Simulation summary

BaAgSn3 (I4mm, tetragonal) was studied in r2SCAN+rVV10, where its calculated VBM–CBM gap equals 0.00 eV.
Sr6As3I2Cl (C2/m, monoclinic) was studied in HSE06, where its calculated VBM–CBM gap equals 2.16 eV.
Within PBEsol, In2AuAg (Fm-3m, cubic) (keeping the Mg2AuAg lattice) is found to have a calculated VBM–CBM gap of 0.00 eV.
Ga3AlPAs3 (Pmm2, orthorhombic) (+1% (001) biaxial strain) was studied in HSE06, where its calculated VBM–CBM gap equals 1.83 eV.
bcc K (-2% (001) biaxial strain) was studied in HSE06, where its calculated VBM–CBM gap equals 0.00 eV. As measured, unstrained K (bcc, Im-3m) has a band gap of 0 eV (a metal, no gap).
RhPSe (P2_13, cubic) was studied in HSE06, where its calculated VBM–CBM gap equals 1.85 eV.
Within DD-RSH-CAM, Sr2CaSe3 (P-3m1, trigonal) is found to have a calculated VBM–CBM gap of 3.54 eV.
Within HISS, CrSiTe3 (R-3, rhombohedral) (+2.4% uniaxial deformation along [1-100]) is found to have a calculated VBM–CBM gap of 0.89 eV. In experiments on unstrained CrSiTe3 (layered rhombohedral R-3), the band gap is 0.4 eV (single crystal, 300 K, UV-visible absorption).
Within PBEsol0, Cd4Hg2S4TeSe (P1, triclinic) (+4.5% (001) biaxial strain) is found to have a calculated VBM–CBM gap of 1.40 eV.
Within PBEsol, K2CaIBr3 (Cm, monoclinic) (ε = +3% along [010], all other strain components zero) is found to have a calculated VBM–CBM gap of 3.54 eV.
infinite-layer SrCuO2 (+3.6% uniaxial deformation along [110]) was studied in r2SCAN, where its calculated VBM–CBM gap equals 0.00 eV. Measurements on unstrained SrCuO2 (phase not stated) find an optical gap of 1.8 eV (charge-transfer gap).
Cs2Se (Fm-3m) (on the lattice of Cs2S) was studied in rSCAN, where its calculated VBM–CBM gap equals 2.29 eV.
Mg4ZnS2Se3 (Imm2, orthorhombic) (under biaxial strain of +1.5% in the (001) plane, other dimensions fixed) was studied in HISS, where its calculated VBM–CBM gap equals 3.95 eV.
Within HSE06, TiAl3 (Pm-3m, cubic) (at 12 GPa) is found to have a calculated VBM–CBM gap of 0.00 eV. In the lab, TiAl3 (phase not stated) at ambient pressure shows a band gap of 0 eV (metallic, no gap).
Within r2SCAN+D3(BJ)-ATM, MgZn5S4Se2 (P3m1) (+2% biaxial strain in the (0001) plane, other dimensions held) is found to have a calculated VBM–CBM gap of 2.08 eV.
Within PBEsol, Sn6SiC (P3m1, trigonal) (under biaxial strain of +1.5% in the (0001) plane, other dimensions fixed) is found to have a calculated VBM–CBM gap of 0.00 eV.
Within DD-r2SCANH, Bi2Se2ICl (Cm) is found to have a calculated VBM–CBM gap of 2.13 eV.
CsBi2F7 (Cmmm, orthorhombic) was studied in r2SCAN0, where its calculated VBM–CBM gap equals 5.90 eV.
Within r2SCAN+D4, LiAg2BiCl6 (R3, rhombohedral) is found to have a calculated VBM–CBM gap of 3.43 eV.
KRbMg2Bi2 (P4mm) was studied in HSE06, where its calculated VBM–CBM gap equals 0.89 eV.
MgTiRhIn (F-43m, cubic) (keeping the MgTiRhAl lattice) was studied in GLLB-SC, where its calculated VBM–CBM gap equals 0.99 eV.
GaAl2P3 (P31m) was studied in HSE06, where its calculated VBM–CBM gap equals 2.43 eV.
Within HSE06@PBE, antifluorite K2S (ε = +3% along [111], all other strain components zero) is found to have a calculated VBM–CBM gap of 3.26 eV.
Within HSE12, GaZn5 (P-3m1) (on the lattice of GaAl5) is found to have a calculated VBM–CBM gap of 0.00 eV.